Computed values

With DFT (r2SCAN), we obtain for In3Ca7O2 (Cmmm, no. 65) a unit-cell edge length a of 4.814 Å, a lattice parameter b of 23.93 Å, a lattice parameter c of 4.938 Å, a density of 3.836 g cm⁻³, an avg. NN distance rNN of 2.610 Å and a smallest first-neighbour distance of oxygen of 2.340 Å.

Calculations on C6H3I3 (C2/c, no. 15) with rVV10 yield a mean atomic volume of 18.3 Å3/atom.

With rev-vdW-DF2, we obtain for HgCl2 (Pnma, no. 62) (+3% biaxial strain parallel to (100)) an E_strain of 3.206 meV/atom.

With DFT (LDA), we obtain for Ba3SrGe2O6 (P-3m1) (remark: doubtful: it includes the strain energy of another functional's geometry) a formation energy from the elements of -2.69 eV atom⁻¹.

With SevenNet-l3i5 (machine-learned potential), we obtain for Ga2BaGeO6 (R-3, no. 148) a mean atomic volume of 14.5 Å3/atom.

With DFT (r2SCAN), we obtain for Zr2Ta2C3 (C2/m) a smallest first-neighbour distance of tantalum of 2.157 Å and a maximum first-shell bond length around tantalum of 2.204 Å.

With GW (G0W0@r2SCAN), we obtain for ordered Ga0.25Al0.75P (Pmm2, no. 25) (+1.5% biaxial strain parallel to (100), zero out-of-plane strain) a computed band gap of 2.46 eV.

With PBEsol+D3(BJ), we obtain for NpTe (Pm-3m) a compression modulus of 90 GPa. Experiment gives NpTe (Fm-3m) a bulk modulus of 62 GPa.

With optB88-vdW, we obtain for Mn2N (Pbcn, no. 60) (FM state) (remark: doubtful: it includes the strain energy of another functional's geometry) a formation energy from the elements of -0.39 eV atom⁻¹.

Calculations on Sb4Ta2O11 (P-1, no. 2) with SevenNet-0 (machine-learned potential) yield an arithmetic mean of the Voigt and Reuss shear moduli of 28.51 GPa, a Young's modulus (Voigt–Reuss–Hill average) of 69.89 GPa, a Poisson's ratio (Hill) of 0.226, a longitudinal sound speed in the polycrystalline material of 3.513 km s⁻¹, a polycrystalline transverse sound velocity of 2.091 km s⁻¹ and a Debye temperature ΘD from the average sound velocity of 277.3 K.

With DFT (PBEsol), we obtain for Pt7Ta6 (R-3m, no. 166) a mean atomic volume of 16.3 Å3/atom.

With HISS, we obtain for Pt3ReY2Si4 (P-4m2, no. 115) (+4.5% biaxial strain parallel to (001)) a mean atomic volume of 17.7 Å3/atom.

Calculations on Ti5C4 (I4/m) with MACE-MPA-0 (machine-learned potential) yield a formation energy from the elements of -0.86 eV atom⁻¹.

Calculations on Cu4AuRu (Pmmm, no. 47) with PET-OMat-S (machine-learned potential) yield a formation energy from the elements of 0.14 eV atom⁻¹.

With DFT (r2SCAN), we obtain for PuSb (Pm-3m) a formation energy from the elements of -0.88 eV atom⁻¹. Measurements on PuSb (Fm-3m) find a formation enthalpy of -150 kJ/mol (298 K).

Calculations on In8P7Sb (P-4m2) with DFT (PBEsol) (remark: without LO-TO splitting) yield a top zone-centre optical mode of 327 cm-1.

Calculations on MnZrO4 (P2_1/c, no. 14) (at a pressure of 1.5 GPa) with hybrid DFT (HSE06) yield a net spin moment of 0.00 μB per atom.

Calculations on Zn2CaCs2S4 (C2/m, no. 12) (uniaxial strain ε = +2% along [010]) with r2SCAN+D3(BJ)-ATM yield a mean atomic volume of 26.5 Å3/atom.

With DFT (PBEsol), we obtain for Co5NbTi4 (P4/mmm, no. 123) (-2.4% biaxial strain parallel to (100)) (remark: doubtful) an electronic density of states near the Fermi level (within about 0.2 eV) of 1.101 states/eV per atom, a max. atomic spin moment ms of 0.000 Bohr magnetons and an E_strain of 3.823 meV/atom.

Calculations on Sn2CaS3 (P-3m1, no. 164) (at a pressure of 1.5 GPa) with DFT (r2SCAN) yield a computed band gap of 0.62 eV.

With MACE-MPA-0 (machine-learned potential), we obtain for CsLaO2 (R-3m) a lowest zone-center optical phonon frequency (negative if imaginary) of 36.26 cm-1.

With DFT (PBEsol), we obtain for Al6Cu3Ni2Co (Pm, no. 6) (+4.5% biaxial strain parallel to (001)) a net spin moment of 0.00 μB per atom.

Calculations on InNi2ScN (P4/mmm, no. 123) with DFT (r2SCAN) yield a compression modulus of 146 GPa.

Calculations on Zn2CaO3 (Immm, no. 71) (at a pressure of 15 GPa) with DFT (PBEsol) yield a mean atomic volume of 10.4 Å3/atom.